{"formula": "LaPd2Sb2", "sg": "P4/nmm, no. 129", "case": "neutral Sb-on-Pd antisite defect (4-fold site), 30 atoms/cell", "xc": "DFT (r2SCAN)", "electronic density of states near the Fermi level (within about 0.4 eV) [states/eV per atom]": 0.359}
{"formula": "rock-salt PbSe", "sg": "Fm-3m", "case": "(110) surface, 6.6 Å film", "xc": "SCAN", "remark": "doubtful: it includes the strain energy of another functional's geometry", "surface energy σ [J m-2]": 0.61}
{"formula": "RuNiSi4", "sg": "P4/mmm", "case": "(101) surface, 6.4 Å film", "xc": "DFT (r2SCAN)", "E_vac − EF [eV]": 5.12}
{"formula": "TaV", "sg": "Cmmm", "case": "(100) surface, 6.4 Å film", "xc": "DFT-PBE", "electronic density of states near the Fermi level (within about 0.2 eV) [states/eV per atom]": 1.631}
{"formula": "RbLaF4", "sg": "R-3m, no. 166", "xc": "DFT (LDA)", "remark": "doubtful", "directionally averaged hole effective mass (harmonic mean) [mₑ]": 3.528}
{"formula": "ordered PbSe0.25S0.75", "sg": "Pm-3m, no. 221", "xc": "DFT (r2SCAN)", "Hill-averaged shear modulus GH [GPa]": 30.77, "modulus of elasticity (Hill average) [GPa]": 77.93, "enthalpy of mixing ΔH_mix from the Fm-3m end members PbSe and PbS [meV per atom]": 10.01, "Poisson's ratio (Hill)": 0.266, "longitudinal sound velocity vl (polycrystalline) [km/s]": 3.567, "vt (polycrystal) [km/s]": 2.013}
{"formula": "bcc Fe", "sg": "Im-3m", "xc": "MACE-MPA-0 (machine-learned potential)", "cell volume per atom [Å3/atom]": 11.9, "lab value": "volume 11.64 Å³/atom (10 K, diffraction)"}
{"formula": "Hf2TiSe6", "sg": "R-3, no. 148", "case": "2D slab, layer count 1", "xc": "DFT (r2SCAN)", "IP [eV]": 5.57}
{"formula": "Au2InGa2", "sg": "P63/mmc, no. 194", "case": "neutral vacancy on the Au sublattice, 30-atom cell, μi = μi(pure element)", "xc": "r2SCAN+D4", "defect formation energy [eV]": 1.46}
{"formula": "ordered BeZn2Te0.5SSe1.5", "sg": "Cm, no. 8", "xc": "DFT-PBEsol", "formation enthalpy [eV atom⁻¹]": -0.65}
{"formula": "MoPBr", "sg": "P63mc", "case": "sheet, 3 layers", "xc": "optB88-vdW", "remark": "doubtful", "E_vac − EF [eV]": 5.79}
{"formula": "Li2PtH4", "sg": "I4/mmm, no. 139", "case": "neutral vacancy on the Pt sublattice, 28 atoms/cell", "xc": "DFT-PBE", "theoretical max. energy gap near EF [eV]": 1.290, "theoretical ε(lowest unoccupied) − ε(highest occupied) [eV]": 1.290}